HfNiTi2Si4 (Pm) by PET-OMat-S (machine-learned potential) → bulk modulus 115 GPa
ZrSn2S4Se2 (P3m1), at 4 GPa by HSE06+D3(BJ) → volume 20.7 Å³/atom
Ga2ZnCuBa (I-4m2, #119), using the BaAuZnGa2 cell parameters by r2SCAN meta-GGA → mean distance to the nearest neighbour 2.788 Å, mean distance from the Cu site to its 4 nearest neighbours 2.608 Å
Zr2Hf2O (P4/mmm, #123) by MACE-MPA-0 (machine-learned potential) → volume 18.6 Å³/atom
HfSnSSe3 (P3m1) by HSE06+D3 (remark: doubtful: two programs disagree under rev-vdW-DF2) → calculated band gap 0.99 eV
Sc2InYN4 (R-3m) by optB86b-vdW → volume 12.5 Å³/atom
PtSn2S4Se2 (C2/m, #12), biaxial ε_∥ = +0.5%, (100) plane by PET-OMat-S+D3(BJ) (machine-learned potential) → energy relative to the unstrained cell 0.224 meV/atom, mean in-plane stress, positive in tension 0.314 GPa
K2NaSb (F-43m) by MACE-MPA-0 (machine-learned potential) → shear modulus (Hill average) 6.31 GPa, Young's modulus (Hill average) 16.30 GPa, elastic constant C11 18.23 GPa, elastic constant C12 10.46 GPa, elastic constant C44 8.73 GPa, Poisson's ratio (Hill average) 0.292
orthorhombic nickel monosilicide (Pnma, #62), under uniaxial strain of +2% in the [100] direction, other dimensions fixed by r2SCAN meta-GGA → density of states within about 0.2 eV of the Fermi level 0.240 states/eV per atom, energy relative to the unstrained cell 4.513 meV/atom, uniaxial stress, positive in tension 6.062 GPa
ZrNaPO5 (C2/c, #15) by r2SCAN meta-GGA (remark: doubtful) → hole mass (harmonic mean over directions) 0.864 m_e
Al2GaP3 (Pmn21, #31) by r2SCAN meta-GGA → formation energy -0.67 eV/atom
zirconium trisulfide (P21/m, #11), +2.25% strain applied along the [100] axis by r²SCAN+D3(BJ) (remark: without LO-TO splitting) → highest zone-center phonon 544 cm-1 [experimental value: unstrained ZrS3 (P21/m): highest zone-centre phonon = 525 cm⁻¹ (Raman)]
InZrHf (P4/nmm, #129) by r2SCAN meta-GGA → lattice constant a 4.210 Å, lattice constant c 7.827 Å, density 9.204 g/cm³, mean distance to the nearest neighbour 2.993 Å
Ga2AgLiTe4 (I-42m, #121) by PET-OMAD-S+D3(BJ) (machine-learned potential) → volume 28.1 Å³/atom
Au4Ca3SrAs4 (C2/m, #12) by DFT (PBEsol) → elastic Debye temperature 239.1 K
distrontium cuprate (Immm, #71), -1% strain applied along the [001] axis by PBEsol+DMFT (remark: doubtful: the run may have ended in a false, metastable or unconverged electronic or spin state) → largest lasting moment of a d shell in the paramagnet 0.127 μB, mass enhancement of the quasiparticles 1.562
MgFrI3 (P63/mmc, #194) by DFT (PBEsol) → mean electronic relative permittivity 3.894, long-wavelength refractive index (mean over directions) 1.973, birefringence (extraordinary less ordinary index) 0.010
InRh2Mg (P4/mmm, #123) by r²SCAN+SOC → density of states within about 0.2 eV of the Fermi level 0.335 states/eV per atom, mean Fermi velocity 6.654 10⁵ m/s
Cd3ZnS3Te (P3m1), +1.5% biaxial strain in the (0001) plane by DFT (PBEsol) → volume 25.9 Å³/atom
Zn4SnSiO8 (F-43m) by rigid-ion Morse (force field) → bulk modulus 154 GPa
AgIn3Au4Sr4 (P1, #1) by PET-OMAD-S (machine-learned potential) → transverse speed of sound in a polycrystal 1.355 km/s, elastic Debye temperature 154.4 K
Cu4Si (I4/m, #87), +2.25% strain applied along the [001] axis by r2SCAN meta-GGA → lattice constant a 5.574 Å, lattice constant c 3.750 Å, density 8.047 g/cm³, mean distance to the nearest neighbour 2.443 Å, shortest distance from Cu to its first shell of neighbours 2.443 Å, longest distance from Cu to its first shell of neighbours 2.591 Å [experimental value: unstrained Cu4Si (phase not stated): density = 7.53 g/cm³]
B2 nickel monoaluminide (Pm-3m, #221), -1% strain applied along the [110] axis by r2SCAN meta-GGA → lowest optical phonon at the zone centre (negative if imaginary) 305.4 cm⁻¹
GaIn2Ni3Co3Hf3 (Imm2, #44) by r2SCAN meta-GGA (remark: doubtful: the cells may be in different spin or electronic states, so their differences needn't come from the stated change) → energy of mixing from HfCoNiIn and HfCoNiGa in the F-43m structure -21.13 meV/atom